First-principles data

With GGA-PBE, we obtain for ordered Hf₀.₅Ti₀.₅O₂ [P2₁/m, No. 11] (+2.4% biaxial strain in the (010) plane) a unit-cell edge length a of 6.237 Å, a cell length b of 3.585 Å, a c lattice constant of 7.093 Å, a calculated density of 6.548 g/cc, an avg. NN distance rNN of 1.921 Å and a min. Ti–1NN distance of 1.757 Å. In the lab, unstrained Hf0.5Ti0.5O2 (Pbcn) shows a density of 7.21 g/cm³.

Calculations on KNaMnO₃ [Cmcm, No. 63] with r²SCAN yield a largest single-site spin moment (m_max) of 2.720 Bohr magnetons.

With GGA-PBE, we obtain for Mn2SeTe [P-6m2] (+1.2% biaxial strain in the (0001) plane) a unit-cell edge length a of 3.968 Å, a c lattice constant of 6.279 Å, a calculated density of 6.138 g/cc, an avg. NN distance rNN of 2.748 Å, a min. Te–1NN distance of 2.839 Å and a maximum first-shell bond length around tellurium of 2.839 Å.

Calculations on rock-salt LaAs [Fm-3m] (-1.5% biaxial strain in the (110) plane) with PBE+D4 (remark: doubtful) yield a density of states within about 0.2 eV of the Fermi energy of 0.119 states/eV per atom.

With GGA-PBE, we obtain for YSc2In2N5 [R3m] a cell volume per atom of 12.8 Å3/atom.

Calculations on Zn₃O₄ [Fd3̄m, No. 227] (+2.4% biaxial strain in the (111) plane) with RPBE yield a cell volume per atom of 11.9 Å3/atom.

With Stillinger-Weber (force field), we obtain for ordered HgS₀.₂₅Se₀.₇₅ [P3m1, No. 156] (-2.4% biaxial strain in the (0001) plane) a cell volume per atom of 26.6 Å3/atom.

With r²SCAN, we obtain for HfPt₇Si₈ [Pm, No. 6] a calculated density of 11.82 g/cc, an avg. NN distance rNN of 2.437 Å, a unit-cell edge length a of 8.315 Å, a cell length b of 3.604 Å, a c lattice constant of 8.323 Å and a conventional unit-cell parameter β of 95.21 degrees.

Calculations on Ti₂VPtGe₄ [Pm, No. 6] (at 4 GPa) with PW91 yield a density of states within about 0.2 eV of the Fermi energy of 0.544 states/eV per atom.

With PET-OMat-S (machine-learned potential), we obtain for wurtzite BeTe (-1.5% biaxial strain in the (0001) plane) a cell volume per atom of 22.2 Å3/atom.

Calculations on AuAlSe₂ [P3m1, No. 156] with MACE-MPA-0 (machine-learned potential) yield a polycrystalline shear modulus in the Voigt-Reuss-Hill approximation of 7.34 GPa, a modulus of elasticity (Hill average) of 20.93 GPa, a C11 of 51.25 GPa, a C12 of 37.02 GPa, a C13 of 47.96 GPa and a C33 of 91.00 GPa.

With GGA-PBEsol, we obtain for Lu₂YAlO₆ [I4/m, No. 87] (on the lattice of Lu2ScAlO6) (remark: doubtful) a harmonic mean of the directional hole effective masses of 1.692 m_e.

Calculations on Ru3Pt [Pmm2] (-0.8% uniaxial strain along [010]) with GGA-PBEsol yield a maximum first-shell bond length around ruthenium of 2.760 Å and a mean ε_trans of 0.231 %.

With r²SCAN, we obtain for Pt₇PdGeSi₇ [Pm, No. 6] (-0.75% uniaxial strain along [001]) a unit-cell edge length a of 5.639 Å, a cell length b of 7.245 Å, a c lattice constant of 5.949 Å, a calculated density of 11.89 g/cc, an avg. NN distance rNN of 2.423 Å and a min. Si–1NN distance of 2.404 Å.

Calculations on ordered Ta₀.₂Nb₀.₈P [P6̄m2, No. 187] with r²SCAN (remark: doubtful) yield a formation energy per atom of -1.08 eV/atom.

Calculations on TiPdSi₂ [Pmn2₁, No. 31] (-3% biaxial strain in the (001) plane) with GGA-PBE yield a cell volume per atom of 14.1 Å3/atom.

Calculations on B1 LiF (-0.5% uniaxial strain along [001]) with GGA-PBE yield a calculated energy gap of 8.90 eV. In the lab, unstrained LiF (rock salt, Fm-3m) shows a band gap of 13.7 eV (mostly low-temperature values).

With GGA-PBEsol, we obtain for Ga4N3P [P-43m] (on the lattice of Al4N3P) a lowest zone-center optical phonon frequency (negative if imaginary) of 146.0 cm-1.

With GGA-PBE, we obtain for InAlGaAs₃ [Cm, No. 8] a calculated density of 4.730 g/cc, an avg. NN distance rNN of 2.513 Å, a unit-cell edge length a of 15.42 Å, a cell length b of 4.153 Å, a c lattice constant of 9.945 Å and a conventional unit-cell parameter β of 105.8 degrees.

Calculations on Al₃As₂Sb [I4̄m2, No. 119] with MS2 yield a cell volume per atom of 25.0 Å3/atom.

With r²SCAN, we obtain for Ge₂SiN₄ [Pm, No. 6] an average electron effective mass of 0.33 m_e.

With r2SCAN+D3(BJ), we obtain for gamma-GaSe a calculated energy gap of 1.46 eV. As measured, it has a band gap of 2.0 eV.

Calculations on LaBiAl₂O₆ [P4₂/mcm, No. 132] (-1% biaxial strain in the (001) plane) with r²SCAN yield a harmonic mean of the directional hole effective masses of 0.763 m_e, a strain energy of 2.592 meV atom⁻¹ and a ⟨σ∥⟩ (tension positive) of -3.662 GPa.

Calculations on fluorite-type CoSi₂ [Fm3̄m, No. 225] (+2% biaxial strain in the (001) plane) with SevenNet-l3i5 (machine-learned potential) yield a strain energy of 3.208 meV atom⁻¹ and a ⟨σ∥⟩ (tension positive) of 2.194 GPa.

With WC, we obtain for Cr₂MnFe [P4/mmm, No. 123] (remark: doubtful) an average electron speed at the Fermi level of 1.683 10⁵ m/s.

With PBE+D3(BJ), we obtain for NbReS₂Se₂ [R3m, No. 160] (+3% biaxial strain in the (0001) plane, other dimensions held) a strain energy of 20.48 meV atom⁻¹ and a ⟨σ∥⟩ (tension positive) of 5.787 GPa.

Calculations on TiSi₃C₄ [P3m1, No. 156] (+1.6% biaxial strain in the (0001) plane) with GGA-PBEsol yield a strain component in the direction normal to (0001) of -0.611 %.

Calculations on In₂GaAl₃P₆ [P4̄m2, No. 115] (-2% biaxial strain in the (110) plane) with optB88-vdW yield a harmonic mean of the directional hole effective masses of 0.269 m_e.

With PBE0@PBE, we obtain for ordered Sn₀.₅Ge₀.₂₅Si₀.₂₅O₂ [Cmm2, No. 35] a calculated Eg (direct) of 4.031 eV.

With GGA-PBEsol, we obtain for Fe₂MnPt₃Ni₂ [Pmmm, No. 47] (remark: not the ground state) a formation energy per atom of -0.12 eV/atom.

With GGA-PBE, we obtain for GaBP2 [R3m] (-2% biaxial strain in the (0001) plane) a unit-cell edge length a of 3.474 Å, a c lattice constant of 17.85 Å, a calculated density of 3.803 g/cc, an avg. NN distance rNN of 2.069 Å, a min. Ga–1NN distance of 2.249 Å and a maximum first-shell bond length around gallium of 2.356 Å.

Calculations on ordered Mg₀.₇₅Zn₀.₂₅O [P4/mmm, No. 123] (-2.4% uniaxial strain along [001]) with GGA-PBE yield a lowest zone-center optical phonon frequency (negative if imaginary) of 144.0 cm-1 and a one-third of the trace of the high-frequency dielectric tensor of 3.648.